formula, symmetry, lab value, functional, result
SnGa3Ir4Ca2, #115, -, r²SCAN, E_form -0.60 eV/atom
PbLiP3O9, #2, volume = 12.63 Å³/atom (diffraction), r²SCAN, volume per atom 12.7 Å³/atom
C8H12N6NiO6, #14, -, r2SCAN+rVV10, average QTAIM atomic volume of Ni 8.8 Å3; average QTAIM atomic volume of C 7.5 Å3; average QTAIM atomic volume of O 17.1 Å3; average QTAIM atomic volume of N 12.1 Å3; average QTAIM atomic volume of H 4.5 Å3
Zn2Au, #62, -, r²SCAN, volume per atom 15.5 Å³/atom
Heusler Ru2NbGa, Fm-3m, -, r²SCAN, closest Ru–Ga contact distance 2.67 angstrom; closest Ru–Nb contact distance 2.67 angstrom
SnMnAg2S4, #82, -, r²SCAN, effective mass of conduction electrons within the a–b plane 0.25 m0; effective electron mass in the c direction 0.27 m0
ScBiS2, #156, -, r2SCAN+rVV10, reflectance (λ = 450 nm) 31 %; reflectance (λ = 550 nm) 38 %; reflectance (λ = 633 nm) 34 %; reflectance (λ = 650 nm) 34 %
Rh2ZnIn, Fm-3m, -, r²SCAN, real permittivity ε′ at 633 nm 1.2; absorptive part ε_2 of the complex permittivity for 633 nm light 20
RaNa2Cl4, #63, -, r2SCAN+rVV10, m_h* along b 2.3 m0; hole effective mass along the a axis 4.8 m0; c-axis hole effective mass 11 m0
CsAl(SeO4)2, P-3, -, r2SCAN + SOC, spin splitting ΔE_VB 0.00 meV; k-linear spin-splitting coefficient of the valence band 0.00 eV Å; conduction-band spin splitting 0.00 meV; spin-splitting coefficient α for conduction electrons 0.00 eV Å
pentamagnesium digallide (Mg5Ga2), #15, -, r²SCAN, average QTAIM atomic volume of Mg 9.0 Å3; average QTAIM atomic volume of Ga 50.8 Å3
Ga3Cr2Sc4C3, #15, -, r²SCAN, Sc 3d PDOS at E_F (states/eV/Sc atom) 0.31; Cr 3d PDOS at E_F (states/eV/Cr atom) 0.67; Ga 4s PDOS at E_F (states/eV/Ga atom) 0.029; Ga 4p PDOS at E_F (states/eV/Ga atom) 0.21; C 2p PDOS at E_F (states/eV/C atom) 0.091
SrYAuS3, P21/m, -, HSE06, calculated minimum direct band gap 0.88 eV; calculated band gap in the presence of spin-orbit coupling 0.84 eV; calculated minimum vertical band gap in the presence of SOC 0.84 eV
Au2Y2La, #127, -, r²SCAN, logarithmic derivative of the magnetic moment with respect to volume 4.01; bulk modulus 68.5 GPa
Mg5Ca6Sr, #65, -, r²SCAN, reflectance (λ = 450 nm) 60 %; reflectance (λ = 550 nm) 64 %; reflectance (λ = 633 nm) 69 %; reflectance (λ = 650 nm) 70 %
KPbBr3, Cmcm, -, r²SCAN, non-SOC r2SCAN band gap 3.24 eV